optB88-vdW run on HfWCN (space group P4/mmm, tetragonal) finished: bulk modulus = 300 GPa
DFT-PBE run on potassium bismuth arsenide (K₆BiAs) (space group P4/mmm, tetragonal) finished: bulk modulus = 13 GPa
DFT (LDA) run on BN (space group P-6m2, hexagonal), initialized in the P-6m2 phase finished: bulk modulus = 140 GPa [measured: BN (c-BN, F-43m): bulk modulus 398.6 GPa]
DFT-PBEsol run on cubic BaTiO3 (space group Pm-3m) finished: bulk modulus = 180 GPa [measured: bulk modulus 200 GPa (cubic perovskite)]
DFT-PBEsol run on tetragonal WO₃ (space group P4/nmm, tetragonal) finished: bulk modulus = 175 GPa [measured: WO3 (P21/c): bulk modulus 27 GPa]
PET-OMat-S (machine-learned potential) run on TaNbC2 (space group P-6m2) finished: bulk modulus = 288 GPa
PBE+D3(BJ) run on GaInSeTe (space group P-6m2, hexagonal) finished: bulk modulus = 27 GPa
DFT (r2SCAN) run on TiSiO₄ (space group F-43m, cubic) finished: bulk modulus = 122 GPa
PET-MAD-S 1.6 (machine-learned potential) run on strontium silver silicide (SrAgSi₃) (space group I4mm, tetragonal) finished: bulk modulus = 73 GPa
DFT (LDA) run on Pb₂NI (space group R-3m, rhombohedral) finished: bulk modulus = 61 GPa
MACE-MPA-0 (machine-learned potential) run on AgMg2InSe4 (space group Cm) finished: bulk modulus = 42 GPa
DFT-PBE run on rock-salt ZrC finished: bulk modulus = 230 GPa [measured: bulk modulus 223 GPa (rock salt, single crystal, from measured single-crystal elastic constants)]
PET-OMat-S (machine-learned potential) run on YFeO3 (space group Pm-3m) finished: bulk modulus = 94 GPa
SevenNet-l3i5 (machine-learned potential) run on sodium tantalum niobium oxide (Na₂TaNbO₆) (space group R-3, rhombohedral) finished: bulk modulus = 129 GPa
DFT (r2SCAN) run on rock-salt SnSb (space group Fm-3m, cubic) finished: bulk modulus = 58 GPa
GFN1-xTB (tight binding) run on wurtzite InAs (space group P6₃mc, hexagonal) finished: bulk modulus = 53 GPa [measured: InAs (zincblende, F-43m): bulk modulus 57.9 GPa]
MACE-MPA-0 (machine-learned potential) run on Al3SbAs2 (space group P3m1) finished: bulk modulus = 67 GPa
DFT-PBEsol run on intermetallic CuAu₃ (space group Pm-3m, cubic) finished: bulk modulus = 173 GPa
PET-OMat-S (machine-learned potential) run on PtCoGeSi (space group Pm, monoclinic) finished: bulk modulus = 164 GPa
DFT (LDA) run on CdSe (space group Fm-3m) finished: bulk modulus = 80 GPa [measured: bulk modulus 74 GPa (6-coordinate, high-pressure phase)]
PET-MAD-S 1.6 (machine-learned potential) run on purple plague (Al₂Au) (space group Fm-3m, cubic) finished: bulk modulus = 102 GPa
DFT-PBE run on fluorite-type HgF₂ finished: bulk modulus = 86 GPa [measured: bulk modulus 94.4 GPa (powder, high-pressure X-ray diffraction)]
PET-OMAD-S (machine-learned potential) run on cesium cadmium antimonide (CsCdSb) (space group P4/nmm, tetragonal) finished: bulk modulus = 18 GPa
PET-MAD-S 1.6+D3(BJ) (machine-learned potential) run on ZnCaPI (space group R3m, rhombohedral) (remark: doubtful: it relaxed to a cell whose proportions differ from the given one's by over 8%) finished: bulk modulus = 34 GPa